Calculated properties

At the r2SCAN level, Au₇Sn₂Ge₂ (space group C2/m) shows an average volume per atom of 20.6 Å3/atom.
At the r2SCAN+rVV10 level, Er₅Sb₃ (space group P6₃/mcm) shows an average volume per atom of 26.0 Å3/atom. Measurements on Er5Sb3 (Pnma) find a volume of 26.66 Å³/atom (diffraction).
According to r2SCAN, Mn₃RhPt₁₂ (space group P4/mmm) has an average volume per atom of 15.0 Å3/atom.
At the r2SCAN+rVV10 level, Tl₂Y₂US₆ (space group C2/m) shows an average volume per atom of 28.1 Å3/atom.
At the r2SCAN+rVV10 level, C₁₈H₁₇ClO₂S (space group P-1) shows an average volume per atom of 9.6 Å3/atom.
At the r2SCAN level, ScIrCuAl (space group F-43m) shows an average volume per atom of 14.9 Å3/atom.
At the r2SCAN+rVV10 level, Nb₃SI₇ (space group P2₁/c) shows an average volume per atom of 34.4 Å3/atom.
At the r2SCAN level, La3Ge2 (space group P4/mbm) shows an average volume per atom of 29.0 Å3/atom.
According to r2SCAN+U, NpBr3 (space group P63/m) has an average volume per atom of 30.8 Å3/atom. Experimentally, NpBr3 (P63/m) has a volume of 29.73 Å³/atom (diffraction).
According to r2SCAN, Sc2RuZn3 (space group R-3m) has an average volume per atom of 16.2 Å3/atom.
According to r2SCAN, AgIn₂ (space group I4₁/amd) has an average volume per atom of 22.5 Å3/atom. Experimentally, AgIn2 (I4/mcm) has a volume of 22.17 Å³/atom (diffraction).
According to r2SCAN+rVV10, Ba₂YMgTe₅ (space group Cmc2₁) has an average volume per atom of 35.5 Å3/atom.